{"formula": "WSTe", "sg": "F-43m", "xc": "HSE06 hybrid DFT", "mean atomic volume [Å³ per atom]": 22}
{"formula": "ordered Sr0.75Ca1.25As", "sg": "C2", "xc": "SCAN+rVV10", "mean atomic volume [Å³ per atom]": 29}
{"formula": "Ni5InTe", "sg": "P4/mmm", "xc": "r2SCAN+rVV10", "mean atomic volume [Å³ per atom]": 14}
{"formula": "Cu2ZnSnSe2Te2", "sg": "Fmm2", "xc": "DFT-LDA", "mean atomic volume [Å³ per atom]": 25}
{"formula": "K3RbCl4", "sg": "Cmmm", "xc": "PET-MAD-S 1.6+D3(BJ) (machine-learned potential)", "mean atomic volume [Å³ per atom]": 32}
{"formula": "Zr3C2As", "sg": "P63/mmc", "xc": "r2SCAN+D3(BJ)", "mean atomic volume [Å³ per atom]": 15}
{"formula": "La2ZnNiSb2", "sg": "P-6m2", "xc": "PET-OMat-S (machine-learned potential)", "mean atomic volume [Å³ per atom]": 25}
{"formula": "ZrAu4Zn3", "sg": "P4/mmm", "xc": "AM05", "mean atomic volume [Å³ per atom]": 16}
{"formula": "CaRu2Zn2B", "sg": "P4/mmm", "xc": "vdW-DF-cx", "mean atomic volume [Å³ per atom]": 16}
{"formula": "ordered Ga0.4Al0.6As0.6Sb0.4", "sg": "Imm2", "xc": "r2SCAN meta-GGA", "mean atomic volume [Å³ per atom]": 25}
{"formula": "Si3Se4", "sg": "Pbam", "xc": "r2SCAN meta-GGA", "remark": "doubtful: it relaxed to a cell whose proportions differ from the given one's by over 8%", "mean atomic volume [Å³ per atom]": 23}
{"formula": "ordered Sn0.25Si0.25Ge0.5", "sg": "Pmm2", "case": "at 4.5 GPa", "xc": "SCAN", "mean atomic volume [Å³ per atom]": 23}
{"formula": "Zr2MoRu", "sg": "Fm-3m", "xc": "PET-OMAD-S (machine-learned potential)", "mean atomic volume [Å³ per atom]": 17}
{"formula": "Sn2GeSi", "sg": "P-4m2", "xc": "GGA-PBEsol", "mean atomic volume [Å³ per atom]": 28}
{"formula": "ordered Cs0.5Rb0.5AuSe", "sg": "Amm2", "xc": "r2SCAN meta-GGA", "mean atomic volume [Å³ per atom]": 35}
{"formula": "ordered HgGe0.5Si0.5As2", "sg": "I-4", "xc": "B1WC", "mean atomic volume [Å³ per atom]": 24}
{"formula": "Rb2KTlI4", "sg": "P2/m", "case": "+1.2% uniaxial strain along [100]", "xc": "rev-vdW-DF2", "mean atomic volume [Å³ per atom]": 47}
{"formula": "Mg3V2O8", "sg": "Cmce", "case": "+0.5% biaxial strain in the (100) plane", "xc": "GGA-PBEsol", "mean atomic volume [Å³ per atom]": 11}
{"formula": "BaSr2Ca3", "sg": "P4/mmm", "xc": "r2SCAN meta-GGA", "mean atomic volume [Å³ per atom]": 51}
{"formula": "GePb5C2", "sg": "R3m", "xc": "r2SCAN meta-GGA", "mean atomic volume [Å³ per atom]": 26}
{"formula": "TeAsCl", "sg": "P63mc", "xc": "r2SCAN+D3(BJ)", "mean atomic volume [Å³ per atom]": 27}
{"formula": "Ti3Mo3Ge2Si", "sg": "P-62m", "xc": "PET-MAD-S 1.6 (machine-learned potential)", "mean atomic volume [Å³ per atom]": 15}
{"formula": "MoCu3Zn2", "sg": "P4/mmm", "xc": "DFT-LDA", "mean atomic volume [Å³ per atom]": 12}
{"formula": "LuIr", "sg": "P63/mmc", "xc": "r2SCAN+D3(BJ)+SOC", "mean atomic volume [Å³ per atom]": 21, "experimental value": "LuIr (Pm-3m): volume 18.50 Å³/atom (diffraction)"}